{"formula": "TiSi2O6", "sg": "C2", "case": "-1% biaxial strain in the (100) plane", "xc": "DFT-PBEsol", "theoretical direct gap Eg,dir [eV]": 4.325}
{"formula": "GeSnS2Se2", "case": "sheet, -1.2% biaxial strain in its plane", "xc": "PBE+D3(BJ)", "theoretical direct gap Eg,dir [eV]": 0.311}
{"formula": "α-Sn₂P₂O₇", "sg": "P2₁/c, monoclinic", "case": "(001)-plane biaxial strain: -1.5%, cell clamped out of plane", "xc": "HSE06@PBE", "theoretical direct gap Eg,dir [eV]": 4.197}
{"formula": "GeSi₃", "sg": "P-4m2, tetragonal", "xc": "PBE0", "theoretical direct gap Eg,dir [eV]": 1.936}
{"formula": "Na₂ZnBr₄", "sg": "Pnma, orthorhombic", "xc": "optB86b-vdW", "theoretical direct gap Eg,dir [eV]": 3.763}
{"formula": "Na₂MgGeO₄", "sg": "C2/m, monoclinic", "xc": "PBE0@PBE", "theoretical direct gap Eg,dir [eV]": 5.279}
{"formula": "MgZnTe2", "sg": "P-4m2", "xc": "PBEsol+SOC", "theoretical direct gap Eg,dir [eV]": 1.254}
{"formula": "ScGaN2", "sg": "P3m1", "xc": "rSCAN", "theoretical direct gap Eg,dir [eV]": 2.572}
{"formula": "GaAlO3", "sg": "R3c", "case": "+3% uniaxial strain along [0001]", "experiment": "GaAlO3 (alloy, R-3c): band gap = 6.45 eV (film, XPS energy-loss onset)", "xc": "HSE06@PBE", "theoretical direct gap Eg,dir [eV]": 5.505}
{"formula": "Zn₃PbSSe₂Te", "sg": "Pm, monoclinic", "xc": "PBE0", "theoretical direct gap Eg,dir [eV]": 2.828}
{"formula": "W₃MoO₁₂", "sg": "Cm, monoclinic", "case": "+1.2% axial strain in the [100] direction", "xc": "DFT-PBEsol", "theoretical direct gap Eg,dir [eV]": 1.196}
{"formula": "Zn3S2Se", "sg": "C222", "case": "+1.2% uniaxial strain along [010]", "xc": "PW91", "theoretical direct gap Eg,dir [eV]": 0.990}
{"formula": "Hg6Si2O7", "case": "sheet, +1.2% uniaxial strain along a shortest lattice vector", "xc": "DFT-PBE", "theoretical direct gap Eg,dir [eV]": 2.244}
{"formula": "cubic Sc₂O₃", "experiment": "band gap = 6.3 eV (bixbyite)", "xc": "HSEsol", "theoretical direct gap Eg,dir [eV]": 5.651}
{"formula": "Ga₄AlAs₅", "sg": "Cm, monoclinic", "experiment": "Al0.2Ga0.8As (alloy, F-43m): band gap = 1.7 eV (film, host layers of quantum well solar cell)", "xc": "GLLB-SC", "theoretical direct gap Eg,dir [eV]": 0.967}
{"formula": "CdZn3S2Te2", "sg": "Cmm2", "xc": "PBE0@PBE", "theoretical direct gap Eg,dir [eV]": 2.212}
{"formula": "Sr₂ZrTiO₆", "sg": "Fm-3m, cubic", "case": "under biaxial strain of +2% in the (111) plane", "xc": "revPBE", "theoretical direct gap Eg,dir [eV]": 2.231}
{"formula": "Ga₂Al₃P₂As₃", "sg": "Imm2, orthorhombic", "xc": "GW (G₀W₀@PBE)", "theoretical direct gap Eg,dir [eV]": 2.110}
{"formula": "Ge2SSe", "sg": "Pmn21", "case": "-1.5% uniaxial strain along [100], other dimensions held", "experiment": "unstrained Ge2SSe (alloy, Pnma): smallest direct gap = 1.38 eV (polarised absorption and photoreflectance)", "xc": "GW (G₀W₀@PBE)", "theoretical direct gap Eg,dir [eV]": 1.271}
{"formula": "SnS₂", "sg": "Fd-3m, cubic", "case": "+0.8% axial strain in the [111] direction", "experiment": "unstrained SnS2 (CdI2 type, P-3m1): smallest direct gap = 2.88 eV (single crystal, forbidden direct transitions, optical absorption)", "xc": "DFT-PBE", "theoretical direct gap Eg,dir [eV]": 1.249}
{"formula": "Sn3Se4S2", "case": "sheet", "xc": "HSE06@PBE", "theoretical direct gap Eg,dir [eV]": 2.064}
{"formula": "K2TlScBr6", "sg": "Fm-3m", "case": "at 2 GPa", "xc": "DFT-PBEsol", "theoretical direct gap Eg,dir [eV]": 2.346}
{"formula": "rhombohedral KNbO₃", "sg": "R3m, rhombohedral", "case": "-2.4% axial strain in the [11-20] direction", "xc": "DFT-PBE", "theoretical direct gap Eg,dir [eV]": 2.756}
{"formula": "rock-salt SrO", "sg": "Fm-3m", "experiment": "smallest direct gap = 5.79 eV (at X, at an unstated temperature, by optical measurements, on a single crystal)", "xc": "GW (G₀W₀@PBE)", "theoretical direct gap Eg,dir [eV]": 5.136}
{"formula": "CuZn₂ScSe₄", "sg": "I-42m, tetragonal", "xc": "DFT (LDA)", "theoretical direct gap Eg,dir [eV]": 1.513}
{"formula": "wurtzite CuCl", "sg": "P6₃mc, hexagonal", "experiment": "CuCl (zincblende, F-43m): band gap = 3.42 eV (4 K, exciton absorption series)", "xc": "PBEsol+U", "theoretical direct gap Eg,dir [eV]": 2.048}
{"formula": "K₂MgHfO₄", "sg": "C2/m, monoclinic", "case": "uniaxial [001] strain of +2%, laterally clamped", "xc": "DFT-PBEsol", "theoretical direct gap Eg,dir [eV]": 3.868}
{"formula": "AlInO₃", "sg": "R3c, rhombohedral", "xc": "DFT-PBEsol", "theoretical direct gap Eg,dir [eV]": 2.395}
{"formula": "In₂Al₃NP₄", "sg": "Cm, monoclinic", "case": "(010)-plane biaxial strain: +2%, cell clamped out of plane", "xc": "DFT-PBEsol", "theoretical direct gap Eg,dir [eV]": 0.441}
{"formula": "Ba2SrTi3O9", "sg": "P4/mmm", "case": "-0.5% uniaxial strain along [001]", "xc": "DFT-HSE06", "theoretical direct gap Eg,dir [eV]": 3.330}
{"formula": "SnSiS₂Se₂", "sg": "C2, monoclinic", "case": "(001)-plane biaxial strain: +4.5%, cell clamped out of plane", "xc": "GLLB-SC", "theoretical direct gap Eg,dir [eV]": 3.178}
{"formula": "cubic CdIn₂S₄", "experiment": "smallest direct gap = 2.47 eV (300 K, photovoltaic effect)", "xc": "HSE06@PBE", "theoretical direct gap Eg,dir [eV]": 2.022}